crystal; space group; case; method; remark; result; experiment
MnMoO4; P2/c, #13; -; DFT (LDA); not the ground state; largest single-site spin moment (m_max) 2.060 μ_B; -
MnP-type NiGe(100); -; 8.1 Å slab; SevenNet-0 (machine-learned potential); -; surface energy per unit area 1.37 J m⁻²; -
InS; P-6m2, #187; -; PBE0@PBE; -; theoretical energy band gap 2.17 eV; InS (Pnnm): band gap 1.9 eV (single crystal, 300 K, optical measurements)
PtNiCu2; C2/m, #12; -; EAM (force field); without LO-TO splitting; maximum zone-center phonon frequency (no LO-TO splitting) 285 cm⁻¹; -
NaC(110); I41/acd, #142; 9.5 Å slab; AM05; -; IP 4.58 eV; -
ZrSnS4; P2/m, #10; -; DFT-HSE06; -; theoretical energy band gap 0.76 eV; -
Lu2HgS4; Fd-3m, #227; -; SevenNet-l3i5 (machine-learned potential); -; atomic volume 24.8 Å^3/atom; -
Sn3MgO4; Amm2, #38; freestanding sheet, 2 layers thick; PBE+D3(BJ); -; "⟨dNN⟩ 2.110 Å; vertical distance between the top and bottom atoms 7.135 Å; mean spacing of neighbouring layers 4.685 Å"; -